Benchmark for C11H20N2O3 (P1)

### Volume
| source | value | notes |
|---|---|---|
| measured | 8.64 Å³/atom | 298 K, diffraction |
| rVV10 | 8.172 Å³/atom | calculated |
| r²SCAN+D3(BJ) | 8.131 Å³/atom | calculated |
| r²SCAN+rVV10 | 8.07 Å³/atom | calculated |
| PET-OMAD-S+D3(BJ) (machine-learned potential) | 8.015 Å³/atom | calculated |
| SevenNet-0+D3(BJ) (machine-learned potential) | 8.107 Å³/atom | calculated |